Computed values

## D022 VNi3
MACE-MPA-0 (machine-learned potential) results
remark: without LO-TO splitting
top zone-centre optical mode: 250 cm⁻¹

## monoclinic ScAgIn (space group Pm, #6)
DFT (r2SCAN) results
lattice parameter along the a axis: 4.724 Å
lattice constant b: 3.239 Å
c: 4.725 Å
volumetric mass density: 7.096 g cm⁻³
mean nearest-neighbor separation: 2.876 Å
avg. distance from In to its 3 NNs: 2.728 Å

## zinc-blende gallium antimonide (space group F-43m, #216), (110) in-plane biaxial strain of -1.5%
DFT-PBEsol results
strain energy per atom: 4.369 meV per atom
average in-plane normal stress (+ tensile, − compressive): -1.690 GPa

## orthorhombic Ta3In (space group Cmmm, #65)
DFT-PBEsol results
V/N: 18.4 Å3/atom

## hexagonal MnAu5 (space group P-62m, #189), under 3 GPa
MACE-MPA-0 (machine-learned potential) results
remark: without LO-TO splitting
top zone-centre optical mode: 154 cm⁻¹

## La3NbO7 (space group Cmcm)
hybrid DFT (HSE06) results
V/N: 14.9 Å3/atom
experimental value: volume 15.01 Å³/atom (diffraction)

## VSeBr (space group P21/m), at 4 GPa
r2SCAN+D3(BJ) results
largest local spin magnetic moment μ_spin: 1.932 Bohr magnetons

## tetragonal Mn2AlGe (space group I4mm, #107)
optPBE-vdW results
average Fermi velocity: 1.877 10⁵ m/s

## monoclinic Y6Sb3AsSe2 (space group C2, #5)
optB88-vdW results
remark: doubtful: it includes the strain energy of another functional's geometry
formation enthalpy: -1.53 eV per atom

## trigonal Hf3S2Se2Te2 (space group P3m1, #156), (0001) in-plane biaxial strain of -1.5%
r2SCAN+D3(BJ) results
near-Fermi-level density of states (DOS, window half-width ≈ 0.2 eV): 0.198 states/eV per atom
strain energy per atom: 4.943 meV per atom
average in-plane normal stress (+ tensile, − compressive): -2.027 GPa

## CaAgSeCl (space group R-3m), +1.5% biaxial strain in the (0001) plane
rVV10 results
strain energy per atom: 1.555 meV per atom
average in-plane normal stress (+ tensile, − compressive): 0.638 GPa

## In2Sb (space group P63/mmc), on the lattice of In2Bi
DFT (r2SCAN) results
mean nearest-neighbor separation: 3.222 Å
⟨d⟩ from the Sb site to its 11 NNs: 3.421 Å